Computed values

Nb5Cr [Cmmm, No. 65] (at 5 gigapascals) was studied in DFT-r2SCAN (remark: without LO-TO splitting), where its highest phonon wavenumber at q = 0 (without LO–TO splitting) equals 254 cm^-1. Within DFT-PBEsol, LaMnSi3 [I4mm] (remark: without LO-TO splitting) is found to have a highest phonon wavenumber at q = 0 (without LO–TO splitting) of 408 cm^-1. In the lab, MoSSe (P3m1) shows a highest zone-centre phonon of 442 cm⁻¹ (film, 1 layer, 10 K, Raman). Within CHGNet 0.3.0+D3(BJ) (machine-learned potential), MoSSe [Cm, No. 8] (+2.25% biaxial strain parallel to (100)) (remark: without LO-TO splitting) is found to have a highest phonon wavenumber at q = 0 (without LO–TO splitting) of 383 cm^-1. Experimentally, unstrained MgAl2O4 (cubic spinel, Fd-3m) has a highest zone-centre phonon of 768 cm⁻¹ (single crystal, confocal Raman). normal spinel magnesium aluminum oxide (-1.6% biaxial strain parallel to (111)) was studied in DFT-PBEsol (remark: without LO-TO splitting), where its highest phonon wavenumber at q = 0 (without LO–TO splitting) equals 768 cm^-1. AuCu4 [I4/m, No. 87] was studied in DFT-r2SCAN (remark: without LO-TO splitting), where its highest phonon wavenumber at q = 0 (without LO–TO splitting) equals 209 cm^-1. Within PET-OMat-S (machine-learned potential), YNb2Ge2 [I4/mmm, No. 139] (using the YV2Ge2 cell parameters) (remark: without LO-TO splitting) is found to have a highest phonon wavenumber at q = 0 (without LO–TO splitting) of 344 cm^-1. Within DFT-PBEsol, Fe3CoPd2 [P4/mmm, No. 123] (using the Fe3CoNi2 cell parameters) (remark: without LO-TO splitting) is found to have a highest phonon wavenumber at q = 0 (without LO–TO splitting) of 331 cm^-1. Within r2SCAN+rVV10, scandium(III) selenide (Sc2Se3) [Pnma, No. 62] (remark: without LO-TO splitting) is found to have a highest phonon wavenumber at q = 0 (without LO–TO splitting) of 278 cm^-1. Within revPBE0, KNaS [P4/nmm, No. 129] (remark: without LO-TO splitting) is found to have a highest phonon wavenumber at q = 0 (without LO–TO splitting) of 204 cm^-1. Within B3LYP, NaLiTeO4 [I-4] (+2.4% uniaxial strain along [110]) (remark: without LO-TO splitting) is found to have a highest phonon wavenumber at q = 0 (without LO–TO splitting) of 786 cm^-1. Within PET-OMat-S (machine-learned potential), MnP-type tungsten phosphide (+2% (010) biaxial strain, out-of-plane dimension fixed) (remark: without LO-TO splitting) is found to have a highest phonon wavenumber at q = 0 (without LO–TO splitting) of 377 cm^-1. Within DFT-PBEsol, Mg3VO4 [P2/c, No. 13] (remark: without LO-TO splitting) is found to have a highest phonon wavenumber at q = 0 (without LO–TO splitting) of 577 cm^-1. Within DFT-r2SCAN, cesium hexabromotungstate(V) (CsWBr6) [R-3m, No. 166] (+4.5% biaxial strain parallel to (0001)) (remark: without LO-TO splitting) is found to have a highest phonon wavenumber at q = 0 (without LO–TO splitting) of 227 cm^-1. When ZnS (F-43m) is measured, the highest zone-centre phonon is 277 cm⁻¹ (Raman scattering at room temperature). rock-salt ZnS [Fm-3m] was studied in DFT-HSE06 (remark: without LO-TO splitting), where its highest phonon wavenumber at q = 0 (without LO–TO splitting) equals 74 cm^-1. In experiments on unstrained SrO (Fm-3m), the highest zone-centre phonon is 227 cm⁻¹ (infrared dielectric response). rock-salt SrO [Fm-3m] (+1.6% biaxial strain in the (001) plane, other dimensions held) was studied in DFT-r2SCAN (remark: without LO-TO splitting), where its highest phonon wavenumber at q = 0 (without LO–TO splitting) equals 219 cm^-1. Within DFT-PBEsol, BaAs2B2O7 [R32, No. 155] (remark: without LO-TO splitting) is found to have a highest phonon wavenumber at q = 0 (without LO–TO splitting) of 1180 cm^-1. Within DFT-PBEsol, In2B2PSb3 [R3m] (remark: without LO-TO splitting) is found to have a highest phonon wavenumber at q = 0 (without LO–TO splitting) of 654 cm^-1. CaAl2Se4 [Cccm] was studied in DFT-HSE06 (remark: without LO-TO splitting), where its highest phonon wavenumber at q = 0 (without LO–TO splitting) equals 439 cm^-1. Measurements on MgSiO3 (R-3) find a highest zone-centre phonon of 802 cm⁻¹ (powder, 293 K, Raman spectroscopy). MgSiO3 [R32] was studied in DFT-r2SCAN (remark: without LO-TO splitting), where its highest phonon wavenumber at q = 0 (without LO–TO splitting) equals 843 cm^-1. ordered W0.75Mo0.25Ta2 [Immm, No. 71] (at 8 gigapascals) was studied in EAM (force field) (remark: without LO-TO splitting), where its highest phonon wavenumber at q = 0 (without LO–TO splitting) equals 220 cm^-1. SrBeSbH [P3m1, No. 156] ([0001] axis strained uniaxially by -3%) was studied in DFT-PBEsol (remark: without LO-TO splitting), where its highest phonon wavenumber at q = 0 (without LO–TO splitting) equals 1486 cm^-1. Within r2SCAN+D4, Ba2LaAgF8 [I4/mmm, No. 139] (remark: without LO-TO splitting) is found to have a highest phonon wavenumber at q = 0 (without LO–TO splitting) of 391 cm^-1. Within DFT-PBEsol, BaInBO3F2 [P6_3/m, No. 176] (remark: without LO-TO splitting) is found to have a highest phonon wavenumber at q = 0 (without LO–TO splitting) of 1264 cm^-1. PtCu2 [P-3m1, No. 164] was studied in DFT-HSE06 (remark: without LO-TO splitting), where its highest phonon wavenumber at q = 0 (without LO–TO splitting) equals 227 cm^-1. Within DFT-PBEsol, Rb2InBiIBr5 [P1] (on the lattice of K2InBiIBr5) (remark: without LO-TO splitting) is found to have a highest phonon wavenumber at q = 0 (without LO–TO splitting) of 147 cm^-1. In experiments on unstrained SiC (3-layer polytype, F-43m), the highest zone-centre phonon is 795 cm⁻¹ (Raman). SiC [I212121] (+0.5% biaxial strain in the (001) plane) was studied in DFT-PBEsol (remark: without LO-TO splitting), where its highest phonon wavenumber at q = 0 (without LO–TO splitting) equals 856 cm^-1. K2HgSiSe4 [I-42m, No. 121] ([001] axis strained uniaxially by +2.4%) was studied in DFT-PBEsol (remark: without LO-TO splitting), where its highest phonon wavenumber at q = 0 (without LO–TO splitting) equals 389 cm^-1. Ga2Al3N5 [Imm2] (at 10 GPa) was studied in DFT-r2SCAN (remark: without LO-TO splitting), where its highest phonon wavenumber at q = 0 (without LO–TO splitting) equals 828 cm^-1. TiReSn2S8 [C2/m, No. 12] was studied in DFT-PBEsol (remark: without LO-TO splitting), where its highest phonon wavenumber at q = 0 (without LO–TO splitting) equals 363 cm^-1. KI2 [R-3m, No. 166] was studied in DFT-r2SCAN (remark: without LO-TO splitting), where its highest phonon wavenumber at q = 0 (without LO–TO splitting) equals 158 cm^-1. LiSrZnF6 [P312, No. 149] (-0.75% biaxial strain parallel to (0001)) was studied in DFT-HSE06 (remark: without LO-TO splitting), where its highest phonon wavenumber at q = 0 (without LO–TO splitting) equals 450 cm^-1. TiBiS2 [P-6m2, No. 187] (under +5.4% shear between [11-20] and [0001]) was studied in PET-OMat-S (machine-learned potential) (remark: without LO-TO splitting), where its highest phonon wavenumber at q = 0 (without LO–TO splitting) equals 372 cm^-1.